Computed values

| Compound | Space group | Case | expt. | Theory | Remark | Result |
|---|---|---|---|---|---|---|
| Ti4Mn16Al3Ga | P-43m, cubic | - | - | PBEsol | - | mean atomic volume 11.9 Å³/atom |
| Sc5Sb4S | I4/mmm, tetragonal | - | - | v2-sregTM | - | density of states within about 0.2 eV of the Fermi energy 0.276 states/eV per atom |
| strontium mononitride | C2/m, monoclinic | (001) face, 19.9-Å-thick slab | - | HSE06 | - | density of states within about 0.2 eV of the Fermi energy 0.373 states/eV per atom |
| ordered WSe0.75Te1.25 | P3m1, trigonal | arsenic incorporated on the tellurium sublattice (site 3 of 5), site fraction 1/15 | - | rVV10 | - | calculated energy separation between the highest filled and lowest empty states 0.000 eV |
| Cu2HgGeSe2Te2 | Fmm2, orthorhombic | neutral selenium antisite on the germanium site, supercell size: 32 atoms | - | HSE12s | - | density of states within about 0.4 eV of the Fermi energy 0.100 states/eV per atom |
| Fe12CoGe3 | Pm-3m, cubic | neutral cobalt antisite on the germanium site, supercell size: 32 atoms | - | r²SCAN | - | density of states within about 0.4 eV of the Fermi energy 0.629 states/eV per atom; DOS spin polarization near EF -43.72 %; M_tot per cell 64.89 μB; maximum site-projected spin moment 2.803 μB |
| Ta2Mo2C3 | C2/m, monoclinic | (001) face, 10.4-Å-thick slab | - | r2SCAN+SOC | - | workfunction 3.87 eV |
| Mn3Ga | P21/m | Al substituting for Ga, 1 in 8 | - | PBEsol | doubtful | length of lattice vector a 5.026 Å; cell length b 4.143 Å; c 5.157 Å; mean dopant-site bond length (CN = 12) 2.566 Å; relative change in volume per atom 0.196 % |
| W3Si5C8 | Pm, monoclinic | - | - | PBEsol | - | density of states within about 0.4 eV of the Fermi energy 0.361 states/eV per atom |
| C3NH5Br | P-1, triclinic | - | - | HSE06+D3 | - | conduction-band effective mass 2.53 m0 |
| SrAcFeO4 | I4mm, tetragonal | neutral missing iron atom, 35-atom cell, chemical potentials of the pure elements | - | PBEsol | doubtful | ΔEf 1.59 eV |
| BaRh2In | R-3m, rhombohedral | - | - | PET-OMat-S (machine-learned potential) | - | shear modulus (VRH average) 22.31 GPa; Hill-averaged Young's modulus 59.44 GPa; C11 145.1 GPa; C12 75.79 GPa; C13 18.17 GPa; C33 73.65 GPa |
| Ti4MoAl3 | Cm | neutral Ti-on-Al antisite (next to 3 Al, 2 Mo and 7 Ti), 32-atom cell | - | HSE06 | - | density of states within about 0.4 eV of the Fermi energy 0.580 states/eV per atom |
| Rb4HfTe4 | I-42m | - | - | N12 | - | conduction-band effective mass 0.95 m0 |
| BaPtAl2 | R3m, rhombohedral | (11-20) face, 10.9-Å-thick slab | - | optB88-vdW | doubtful: it includes the strain energy of another functional's geometry | surface energy σ 0.91 J m-2 |
| HfV3C4 | R-3m, rhombohedral | (11-20) face, 7.5-Å-thick slab | - | HSE12s | doubtful: it includes the strain energy of another functional's geometry | surface energy σ 3.06 J m-2 |
| Ti3Co2Ni | C2/c, monoclinic | - | - | PBEsol | - | ΔHf -0.40 eV per atom |
| ordered Fe2Ga0.5Al2.5 | P4/mmm, tetragonal | - | - | SevenNet-0 (machine-learned potential) | doubtful: it relaxed to a cell whose proportions differ from the given one's by over 8% | bulk elastic modulus 132 GPa |
| Sc3InN2 | P63/mmc | As substituting for N, 1 in 12 | - | HSE06 | doubtful | density of states within about 0.4 eV of the Fermi energy 0.272 states/eV per atom |
| URuB4 | Cmmm, orthorhombic | neutral missing uranium atom, supercell size: 24 atoms | - | BEEF-vdW | - | density of states within about 0.4 eV of the Fermi energy 0.665 states/eV per atom; DOS spin polarization near EF 40.50 %; M_tot per cell 3.643 μB; maximum site-projected spin moment 1.374 μB |
| Sn3Ge4S3Te4 | Cm, monoclinic | neutral missing sulfur atom (site 1 of 3), 42-atom cell, chemical potentials of the pure elements | - | HSE06 | doubtful: it includes the strain energy of another functional's geometry | ΔEf 2.27 eV |
| Fe2Co2Pd4AsP3 | Fmm2 | - | - | HSE06 | - | calculated bandgap energy 0.00 eV |
| Fe2Co | I4/mmm, tetragonal | (110) face, 9.9-Å-thick slab | - | PBEsol | - | workfunction 4.95 eV |
| Zr6RuSi2 | P-62m, hexagonal | - | - | HSE06 | - | bulk elastic modulus 131 GPa |
| Ti3Pd7 | C2/m, monoclinic | (100) face, 20.6-Å-thick slab | - | PBEsol | - | surface energy σ 2.10 J m-2 |
| KBiSTe | R3m, rhombohedral | neutral missing tellurium atom, supercell size: 28 atoms | - | r²SCAN | - | average outward displacement of the defect's nearest neighbors -0.229 Å; displacement d_max of the most displaced host atom 0.511 Å |
| beta-lutetium pyrosilicate | - | - | optical gap 7.15 eV (10 K, exciton peak in synchrotron VUV luminescence excitation) | DD-r2SCANH | - | calculated largest eigenvalue gap in the neighborhood of the Fermi level 8.240 eV; calculated energy separation between the highest filled and lowest empty states 8.240 eV |
| AgZn2GaSe4 | Pm | P substituting for Se (next to 1 Ga and 3 Zn), 1 in 16 | - | HSE06 | - | calculated largest eigenvalue gap in the neighborhood of the Fermi level 0.746 eV; calculated energy separation between the highest filled and lowest empty states 0.000 eV |
| orthorhombic CuGeO3 | Pmma | P substituting for O (3-fold site), 1 in 24 | - | r2SCAN+D3(BJ) | not the ground state; doubtful | M_tot per cell 5 μB |
| Zr2CoGe | P2_1/m, monoclinic | - | - | PBEsol | - | mean atomic volume 17.3 Å³/atom |
| VZnCd2Ga3 | C2/m, monoclinic | - | - | r²SCAN | - | mean atomic volume 17.7 Å³/atom |
| Y3Pd2Zn | P-3m1, trigonal | (10-10) face, 12.8-Å-thick slab | - | r²SCAN | - | workfunction 3.24 eV |